crystal, space group, system, method, remark, result, experimental value
(21-31) Fe12Rh surface, R-3, -, r²SCAN, -, surface energy σ 2.5 J/m², -
tetragonal BiOCl, P4/nmm, -, r²SCAN+rVV10, -, mean atomic volume 19 Å³ per atom, volume 18.52 Å³/atom (diffraction)
Mg3Si2Se6, P-31c, -, r²SCAN+rVV10, -, density 4.01 g/cm3; decomposition energy (negative if stable) 3 meV per atom; cohesive energy 3.88 eV/atom, -
PbZrO3, Amm2, -, r²SCAN, -, density 7.84 g/cm3; cohesive energy 6.11 eV/atom, PbZrO3 (Pbam): density 8.3 g/cm³
Co12Ga3Ge, R-3m, -, r²SCAN, -, density 9.02 g/cm3; decomposition energy (negative if stable) 16 meV per atom; cohesive energy 4.39 eV/atom; N(EF) 0.75 per eV per atom, -
(10-1) Ba2SiSe2S2 surface, P21/m, -, r²SCAN+rVV10, -, ionization potential 4.5 eV, -
Ca2HgSe3, Cc, -, HSE, -, calculated Eg^dir 2.60 eV; calculated Eg (with SOC) 2.48 eV, -
Ag2PbO2, C2/c, -, HSE, -, calculated energy gap 2.1 eV, -
AlGeTe3, R-3, -, derived from a search for surface states (r²SCAN), -, "semi-local surface gap normalised to the bulk value, Eg,surf/Eg,bulk 100 %", -
(20-21) YNi6Si4 surface, P-6m2, -, RPBE, "on the Si side of (20−21), next to Ni, Si and Y", "RPBE energy barrier for N2 dissociation from the molecularly adsorbed state 2.03 eV; activation barrier Ea for dissociating gaseous N2 on the surface, calculated with the RPBE functional 1.84 eV; E_ads(dissociated N2, adjacent fragments, RPBE) 1.01 eV; ETS for N2 dissociation in RPBE 1.838 eV", -
(121) MnPd4 surface, I4/m, -, r²SCAN, "on (121), S next to Mn and Pd, H to Pd, at a higher saddle than the lowest, with the bond at 1.68 Å", r2SCAN transition-state energy for H2S dissociation -0.516 eV, -
La3BiSe6, Cmc21, -, HSE, -, calculated energy gap 2.0 eV, -
CsSbSe2, P21/c, -, r²SCAN+rVV10, -, enthalpy of formation -0.8 eV/atom, -
Sb4Se3S3, Pmc21, interstitial H, "the study of a defect (r²SCAN+rVV10, against HSE06's band edges)", -, defect formation enthalpy at mid-gap EF under the growth conditions most favourable to the defect 0.76 eV, -
M-type LuTaO4, C2/c, -, r²SCAN, -, depth of the hole polaron level 1.35 eV; stabilisation energy of the self-trapped hole relative to the delocalised hole 0.375 eV, -
BaZn5, Cmcm, -, r²SCAN+rVV10, -, compression modulus 61 GPa, -